When FeSi2 (Cmce) (-3% biaxial strain in the (010) plane) is calculated with DFT-PBEsol, the cell volume per atom is 11.6 Å^3/atom. Measurements on unstrained FeSi2 (Cmce) find a volume of 12.54 Å³/atom (diffraction). When Ti₃NbMn₄ intermetallic (#12) is calculated with r²SCAN+rVV10, the cell volume per atom is 13.2 Å^3/atom. We ran rev-vdW-DF2 on InCl3 (Immm) (at 2 GPa) and found that its cell volume per atom is 23.8 Å^3/atom. We ran SCAN on CaTiPb₂O₆ (calcium titanium lead oxide) (#99) and found that its cell volume per atom is 14.0 Å^3/atom. When Pb2SeTe (Imma) is calculated with DFT-r2SCAN, the cell volume per atom is 32.2 Å^3/atom. We ran rVV10 on C₁₈H₁₀I₂N₂ (#14) and found that its cell volume per atom is 11.3 Å^3/atom. When LiMgBN₂ (#119) is calculated with AM05+U, the cell volume per atom is 12.7 Å^3/atom. When LaYO₃ (lanthanum yttrium oxide) (#74) is calculated with DFT-r2SCAN, the cell volume per atom is 15.5 Å^3/atom.